Simulation summary

With MS0, we obtain for K6OTe2 (space group Fm-3m) a computed band gap of 1.7 eV.
Calculations on Al2GaP3 (space group R3, no. 146) with r2SCAN meta-GGA yield a volume of 20 Å³/atom.
With DFT (PBEsol), we obtain for RbCd5 (space group P6/mmm, no. 191) a volume of 26 Å³/atom.
With DFT (PBEsol), we obtain for CaScNi2Ga2 (space group P-3m1) a formation energy of -0.5 eV/atom.
Calculations on Hf2MoPt (space group P4/mmm, no. 123) with HISS yield a volume of 18 Å³/atom.
Calculations on LaZnSi (space group P63/mmc, no. 194) with HISS yield a bulk modulus of 83 GPa.
With HSE03, we obtain for BeHg2Zn2Se5 (space group I-4m2, no. 119) a computed smallest direct gap of 1.194 eV.
As measured, unstrained InS (orthorhombic, Pnnm) has a smallest direct gap of 2.58 eV (single crystal, 10 K, optical absorption). Calculations on InS (indium monosulfide) (space group Pnnm, no. 58) (biaxially strained by -4.5% in the (010) plane, cell otherwise fixed) with DFT-LDA (remark: doubtful: it relaxed to a cell whose proportions differ from the given one's by over 8%) yield a computed smallest direct gap of 1.401 eV.
Calculations on HfNb2TiC4 (space group P2/m, no. 10) with DFT (PBEsol) yield a lowest optical phonon at the zone centre (negative if imaginary) of 155.5 cm⁻¹, an electron-phonon coupling constant λ of 0.539 and an electrons' mean free path at 300 K of 5.764 nm.
Calculations on YIrCoSi2 (space group I-4m2, no. 119) with r2SCAN meta-GGA yield a resistivity times mean free path, ρλ (along c) of 11.98 10⁻¹⁶ Ω m².
Calculations on BeAg2GeTe3Se (space group P1) (+3% biaxial strain in the (001) plane) with HSE06 hybrid DFT (remark: without LO-TO splitting) yield a highest zone-center phonon frequency of 461 cm-1.
Calculations on R-niobium pentoxide (uniaxial [001] strain of -3%) with HISS (remark: doubtful) yield a lowest optical phonon at the zone centre (negative if imaginary) of 100.0 cm⁻¹.
With HSE06 hybrid DFT, we obtain for CaBi2SnO6 (space group R3) a mean electron effective mass of 0.83 m_e.
When Ta3AlC2 (P63/mmc) is measured, a = 3.1, c = 19.2 Å (293 K, diffraction) and the density is 12.2 g/cm³ (theoretical density from lattice parameters). Calculations on Ta3AlC2 (space group P63/mmc) with r2SCAN meta-GGA yield a lattice constant a of 3.087 Å, a lattice constant c of 19.20 Å, a density of 12.44 g/cm³, a mean distance to the nearest neighbour of 2.301 Å, a shortest distance from C to its first shell of neighbours of 2.187 Å and a longest distance from C to its first shell of neighbours of 2.212 Å.
Experimentally, unstrained ZnTiO3 (R-3) has a band gap of 3.1 eV. With TPSSh, we obtain for LiNbO3-type zinc metatitanate (space group R3c, no. 161) (uniaxially strained by -4.5% along [0001], zero transverse strain) a computed band gap of 4.0 eV.
With TASK, we obtain for In2Al2PAs3 (space group P3m1, no. 156) ((10-10) in-plane biaxial strain of -2.4%) a computed band gap of 1.9 eV.